| crystal | space group | case | functional | result | measured |
|---|---|---|---|---|---|
| tetragonal Cu₂O₂Sr | I4₁/amd | - | DFT (r2SCAN) | calculated largest gap near E_F 2.135 eV; calculated occupied-unoccupied gap 2.135 eV | band gap 3.3 eV |
| trigonal Pt₃Te₈Ti | P3̄m1 | - | optPBE-vdW | N(E) within ~0.4 eV of E_F 0.512 states/eV per atom | - |
| Sr3Al3Si2NbO14 | P321 | - | DFT (PBEsol) | mean atomic volume 13 Å³/atom | - |
| monoclinic GeSi₆Sn₅ | Cm | - | DFT (PBEsol) | N(E) within ~0.4 eV of E_F 0.129 states/eV per atom | - |
| tetragonal Nb₂Te | P4/nmm | substitutional sulfur impurity at the tellurium site, 1/8 substitution | r2SCAN+SOC | N(E) within ~0.4 eV of E_F 0.590 states/eV per atom | - |
| hexagonal Al₂CGa(101̄0) surface | P6₃/mmc | 7.9-Å-thick slab | MACE-MPA-0 (machine-learned potential) | surface energy 1.1 J/m2 | - |
| trigonal BaMnO₆Pt(112̄0) surface | P312 | 7.7-Å-thick slab | PBEsol+SOC | magnetic moment 0.2 μB/atom | - |
| tetragonal Br₄Cu₂Zn | P4̄2m | - | DFT (r2SCAN) | E_form -0.7 eV/atom | - |